First-principles data

According to DFT-PBEsol, A15 Mo3Si (Pm-3n) has a density of 9.131 g/cm³, a mean distance to the nearest neighbour of 2.503 Å, a lattice constant a of 4.862 Å and a mean distance from the Mo site to its 14 nearest neighbours of 2.825 Å. Experimentally, Mo3Si (Pm-3n) has a density of 8.97 g/cm³ (A15, from lattice constants, X-ray) and a = 4.893 Å (diffraction).
According to DFT-PBEsol, LiMg (P-6m2) has a density of states within about 0.2 eV of the Fermi level of 0.486 states/eV per atom, a shear modulus (Hill average) of 9.20 GPa, a Young's modulus (Hill average) of 24.66 GPa, an elastic constant C11 of 41.82 GPa, an elastic constant C12 of 32.55 GPa and an elastic constant C13 of 6.74 GPa.
At the DFT-PBEsol level, AlB2N3 (#119) ((001) biaxial strain, ε = -1.6%) shows a mean electron mass of 0.43 electron masses.
At the DFT-PBEsol level, WMoB (P3m1) shows a bulk modulus of 287 GPa.
According to DFT-PBEsol, Cu3Au-type PdAu3 (remark: doubtful) has a density of states within about 0.4 eV of the Fermi level of 0.350 states/eV per atom.
At the revTPSS level, ordered Ga0.5Al0.5As (#156) (under uniaxial strain of +3.6% in the [0001] direction) shows a theoretical band gap of 0.78 eV.
At the DFT-r2SCAN level, zinc-blende AlP (F-43m) (+3.6% shear strain between [110] and [001]) shows an energy relative to the unstrained cell of 5.597 meV/atom and a shear stress of 2.437 GPa.
At the DFT-PBEsol level, the strontium calcium nitride Sr2CaN2 (#139) shows a volume of 21.6 Å³ per atom.
At the DFT-PBE level, fluorite-type PtGa2 (Fm-3m) (-3% biaxial strain in the (110) plane) shows a volume of 17.7 Å³ per atom. In the lab, unstrained PtGa2 (Fm-3m) shows a volume of 17.21 Å³/atom (diffraction).
According to PET-OMAD-S (machine-learned potential), In (#139) (under uniaxial strain of +2% in the [100] direction) (remark: doubtful) has an energy relative to the unstrained cell of 0.357 meV/atom and a uniaxial stress, positive in tension of 0.233 GPa.
According to DFT-PBEsol, NaCl-type LaP (under uniaxial strain of +0.75% in the [001] direction) has a volume of 26.9 Å³ per atom. Experimentally, unstrained LaP (Fm-3m) has a volume of 27.34 Å³/atom (diffraction).
According to DFT-PBE, AgTi intermetallic (#141) has a net moment of 0.70 μB per atom.